Computed values

formula & space group & system & functional & remark & result \\
\hline
cubic Hf$_7$ScO$_{16}$ & #225 & - & r2SCAN0 & - & largest atom-resolved magnetic moment 0.08 Bohr magnetons; μ_0M_s 0.05 T \\
orthorhombic Nb$_2$CaO$_4$ & #51 & - & r²SCAN & - & G 106 GPa; Young's modulus of elasticity 261 GPa \\
Sr5Mn5O13 & P4/m & neutral Mn vacancy, Mn-rich & r2SCAN+U & - & energy of formation 5.8 eV \\
monoclinic Ta$_3$Bi$_7$O$_{18}$ & #12 & - & DD-r2SCANH with spin-orbit coupling & - & minimum direct energy gap less the fundamental gap with the dielectric-dependent hybrid DD-r²SCANH 0.05 eV \\
orthorhombic Ga$_3$MgLaO$_7$ & #35 & - & HSE & - & calculated VBM–CBM gap 4.7 eV \\
monoclinic Cr$_3$AgO$_8$(001) surface & #12 & - & HSE06, as a correction to r2SCAN+rVV10 & about 1.2 eV more on a face of like energy & HSE06-calculated ionization energy (IE) 6.36 eV; EA (HSE06, most stable surface) 4.06 eV \\
LiNdTiO4 & P4/nmm & neutral O vacancy & r²SCAN & 4f moments left out & change in net magnetic moment per vacancy 0.00 Bohr magnetons \\
orthorhombic Ga$_8$Pt$_2$Co$_3$ & #65 & - & r²SCAN & - & heat of formation -0.4 eV atom⁻¹ \\
monoclinic ZrSc$_3$O$_6$ & #11 & - & r²SCAN & - & G 95 GPa; Young's modulus of elasticity 246 GPa \\
monoclinic V$_{12}$HfCa$_3$O$_{32}$ & #12 & - & HSE & the magnetic order is undecided & largest atom-resolved magnetic moment 1.46 Bohr magnetons; μ_0M_s 0.11 T; ferromagnetic stabilization energy relative to the lowest competing magnetic order 0.0 meV per magnetic atom \\
triclinic Ni$_{13}$Co$_2$ & #2 & - & r²SCAN & - & volume 11 Å3/atom \\
monoclinic Sr$_4$SeS$_3$ & #12 & - & HSE & - & calculated E$_g$^dir 3.67 eV; calculated energy gap including spin-orbit interaction 3.20 eV \\
AgZnGa & F-43m & - & RPBE & relaxed again to a volume 10% larger than its try's & DFT (RPBE) adsorption energy for H* 0.36 eV \\
Pr2CoGa4Si2 & I4/mmm, no. 139 & - & r²SCAN & 4f levels left out & calculated VBM–CBM gap 0.0 eV \\
monoclinic SnCdSbAs & #9 & - & r²SCAN & - & volume 32 Å3/atom \\
cubic AlGd$_3$O & #221 & - & r²SCAN & - & volume 22 Å3/atom \\
orthorhombic Al$_5$As$_3$Se$_3$ & #25 & - & r2SCAN+rVV10 & - & volume 24 Å3/atom \\
arsenolite (As$_4$O$_6$) & - & As-site Ge & r2SCAN+rVV10, against HSE06's band edges & relaxed again to a volume 8% smaller than its try's & donor energy level below the bottom of the conduction band 4.71 eV; dopant acceptor level above the VBM 2.48 eV; distance of the deepest charge transition level from the closer band edge 2.48 eV \\
Cu3TaTe2S2 & Cmm2 & - & HSE06+D3 & - & calculated E$_g$^dir 2.35 eV; calculated energy gap including spin-orbit interaction 1.76 eV; theoretical density 6.45 g/cc; decomposition energy (negative if stable) 100 meV/atom \\
tetragonal In$_2$AgAsS$_2$ & #119 & - & r2SCAN+rVV10 & - & theoretical density 5.17 g/cc; decomposition energy (negative if stable) 53 meV/atom; atomisation energy per atom 3.40 eV atom⁻¹ \\
monoclinic Mn$_{15}$Ca$_8$LiSb$_{16}$ & #8 & - & r2SCAN+rVV10 & - & heat of formation -0.6 eV atom⁻¹ \\
Sr8As5Br & I-4 & - & r2SCAN+rVV10 & - & G 25 GPa; Young's modulus of elasticity 61 GPa \\
orthorhombic ScBiO$_4$ & #65 & - & r2SCAN+rVV10 & - & weighted surface energy of the Wulff shape 1.04 J/m^2; fractional area of the dominant set of symmetry-equivalent faces on the Wulff polyhedron 65 %; flatness of the Wulff construction 1.02; elongation of the crystal's equilibrium form 1.42; equilibrium morphology sphericity 0.864; energy of formation of a 5 nm nanocrystal -2.089 eV atom⁻¹ \\
monoclinic Cd$_2$Ge$_2$SbAs$_3$(40$\bar{1}$) surface & #5 & - & r2SCAN+rVV10 & - & E$_{surf}$ 0.7 J/m^2 \\
trigonal Tl$_3$Te$_2$ & #164 & - & r²SCAN & - & calculated VBM–CBM gap 0.0 eV \\
monoclinic MnNi$_{15}$Sr$_{16}$O$_{48}$ & #8 & pH: 7 & a Pourbaix diagram (r2SCAN+U, with tabulated energies of ions and oxides) & - & ΔG$_{pbx}$ (pH 7, 1.23 V) 0.25 eV atom⁻¹; fraction of non-O, non-H atoms dissolved or released as gas at pH 7 and 1.23 V 97 %; volume ratio of oxygen-containing solid products to the parent phase at pH 7 and 1.23 V 0.0 \\
tetragonal InCu$_2$BS$_4$ & #82 & neutral S vacancy & r2SCANh & - & change in net magnetic moment per vacancy 0.00 Bohr magnetons \\
trigonal Sb$_3$Te$_2$S & #164 & - & r2SCAN+rVV10 & - & heat of formation -0.2 eV atom⁻¹ \\
NdMn4Si2 & Cmmm, no. 65 & (010)-oriented surface & r²SCAN & - & r²SCAN ΔE$_{ads}$(H) -0.27 eV; r²SCAN ΔE$_{ads}$(N) -1.33 eV; r2SCAN-calculated ΔΔE_ads(H − N) 1.06 eV \\
Pd8Pt7OsF48 & R-3 & - & r2SCAN0 & - & calculated VBM–CBM gap 2.8 eV \\
orthorhombic CuGd$_2$KS$_4$ & #63 & - & r²SCAN & - & net magnetization 0.0 μ_B/atom \\
orthorhombic PdTh(211) surface & #62 & - & r²SCAN & - & E$_{surf}$ 1.3 J/m^2 \\